Computed values

At the MACE-MPA-0 (machine-learned potential) level, Ta6C5 (space group C2/m) shows an atomic volume of 11.9 Å3/atom. According to HSE, Y₂Pt₃PdZn₂ (space group P3m1) has a calculated energy band gap of 0.00 eV. At the PET-OMAD-S (machine-learned potential) level, Mo₃Rh (space group Pm3̄n) shows an atomic volume of 14.9 Å3/atom. At the r²SCAN level, wolframite-type InVO4 (space group P2/c) (remark: without LO-TO splitting) shows a maximum zone-center phonon frequency (no LO-TO splitting) of 827 cm-1. As measured, InVO4 (Cmcm) has a highest zone-centre phonon of 918 cm⁻¹ (Raman). According to r²SCAN, LuO₂ (space group P1̄) (on the lattice of LaO2) (remark: doubtful: a control may not isolate what it is meant to, or may not be quite as described) has a DOS within ~0.2 eV of E_F of 0.335 states/eV per atom. At the GGA-PBEsol level, LaPtP (space group P6̄m2) (remark: without LO-TO splitting) shows a maximum zone-center phonon frequency (no LO-TO splitting) of 270 cm-1. According to TPSS, Pt5Mg (space group P4/mmm) (remark: doubtful: it includes the strain energy of another functional's geometry) has a ΔH_f of -0.26 eV per atom. According to GGA-PBEsol, InGa3Se4Te2 (space group Cm) (remark: without LO-TO splitting) has a maximum zone-center phonon frequency (no LO-TO splitting) of 272 cm-1. According to r²SCAN, Ca₅MgS₆ (space group C2/m) (remark: without LO-TO splitting) has a maximum zone-center phonon frequency (no LO-TO splitting) of 290 cm-1. According to HSE12, gray antimony (Sb) (-1% biaxial strain in the (11-20) plane) (remark: without LO-TO splitting) has a maximum zone-center phonon frequency (no LO-TO splitting) of 173 cm-1. When unstrained Sb (rhombohedral beta-antimony, R-3m) is measured, the highest zone-centre phonon is 150.1 cm⁻¹ (Raman microscopy). At the GGA-PBEsol level, BeOsSi (space group I4mm) shows a reciprocal of the direction-averaged inverse hole effective mass of 0.310 m_0, a modulus of rigidity (Hill average) of 202.0 GPa, a Young's modulus (Voigt–Reuss–Hill average) of 480.5 GPa, a C11 of 483.4 GPa and a C12 of 140.2 GPa. According to r²SCAN, Na2MgPbSe4 (space group I-4) (at 1 GPa) has a min. optical phonon freq. at Γ (imag. as negative) of 55.35 cm-1. At the rev-vdW-DF2 level, LiInSeS (space group I212121) (remark: without LO-TO splitting) shows a maximum zone-center phonon frequency (no LO-TO splitting) of 369 cm-1. According to HSE, BaMoSbO6 (space group P312) has a calculated energy band gap of 0.00 eV. At the HISS level, InGa₃Sb₂As₂ (space group R3m) shows an atomic volume of 26.7 Å3/atom. At the DFT-LDA level, TaPdCu (space group P6̄m2) (on the lattice of TaNiCu) shows a DOS within ~0.2 eV of E_F of 0.545 states/eV per atom and an average Fermi velocity of 5.538 10⁵ m/s.